r2SCAN+rVV10 gives Fe3Sn2Pb (space group P-6m2) a net magnetization of 1.25 μB/atom. DFT-r2SCAN gives PdFeOTe (space group P4/nmm) (at 4.5 GPa) (remark: doubtful: this method may have relaxed the cell to another structure than the given one) a net magnetization of 1.08 μB/atom. DFT-r2SCAN predicts that La2MnSn (space group R3m) (remark: not the ground state) has a net magnetization of 0.72 μB/atom. DFT-r2SCAN predicts that CoB2O4 (space group C2/c) (remark: not the ground state) has a net magnetization of 0.43 μB/atom. revTPSS gives Ta3Fe (space group P4/mmm) a net magnetization of 0.13 μB/atom. BEEF-vdW predicts that Li4Co (space group I4/m) has a net magnetization of 0.27 μB/atom. OFR2 predicts that Heusler Co2FeSi (-3.6% uniaxial strain along [001], other dimensions held) has a net magnetization of 1.38 μB/atom. In the lab, unstrained Co2FeSi (L2_1 Heusler, Fm-3m) shows a saturation moment per atom of 1.492 μB (5 K, SQUID magnetometry). DFT-PBEsol gives MnCo (space group Pm-3m) (+2.4% biaxial strain in the (110) plane) a net magnetization of 2.01 μB/atom. MS-PBEl gives full-Heusler FeCo2Ge (+1.2% uniaxial strain along [110]) a net magnetization of 1.50 μB/atom. As measured, unstrained FeCo2Ge (full-Heusler, Fm-3m) has a saturation moment per atom of 1.385 μB. SCAN predicts that CrGa2 (space group P6/mmm) has a net magnetization of 1.11 μB/atom. DFT (LDA) gives Sc5Cr (space group Cmmm) (remark: not the ground state) a net magnetization of 0.54 μB/atom. DFT-r2SCAN predicts that Pt2Rh3Au4 (space group Fmm2) has a net magnetization of 0.39 μB/atom. DFT-r2SCAN predicts that BaMn2Sb2 (space group Fmmm) (remark: doubtful: it relaxed to a cell whose proportions differ from the given one's by over 8%) has a net magnetization of 1.87 μB/atom. DFT (LDA) gives VFe (space group P2_1/m) (remark: not the ground state) a net magnetization of 0.63 μB/atom. When VFe (CuZn type, Pm-3m) is measured, the saturation moment per atom is 0.49 μB (0 K, ordered state). DFT (LDA) gives Mn2FeHf3Sb6 (space group P-31m) a net magnetization of 0.82 μB/atom. DFT (LDA) predicts that MnIr3 (space group Pm-3m) has a net magnetization of 0.43 μB/atom. HSE12 gives La2NiO2 (space group I4/mmm) a net magnetization of 0.20 μB/atom. DFT (LDA) gives BaRhSbO6 (space group P312) a net magnetization of 0.22 μB/atom. DFT-HSE06 predicts that MnCo2Sn3 (space group Cmmm) (remark: doubtful: it relaxed to a cell whose proportions differ from the given one's by over 8%) has a net magnetization of 1.21 μB/atom. DFT (LDA) gives MgMoNi2C (space group P4/mmm) a net magnetization of 0.23 μB/atom. HSE12 gives ZrCo2Sb2 (space group I4/mmm) (remark: doubtful: it relaxed to a cell whose proportions differ from the given one's by over 8%) a net magnetization of 0.56 μB/atom. mBEEF gives TiCo2Pt (space group P4/mmm) (-2.25% biaxial strain in the (001) plane) (remark: doubtful) a net magnetization of 0.48 μB/atom. DFT-PBEsol predicts that Ba2V3O9 (space group P2_1) (-1% biaxial strain in the (001) plane) has a net magnetization of 0.07 μB/atom. vdW-DF2 predicts that Co2AlSi (space group Fm-3m) (+1.6% biaxial strain in the (110) plane, other dimensions held) has a net magnetization of 0.30 μB/atom.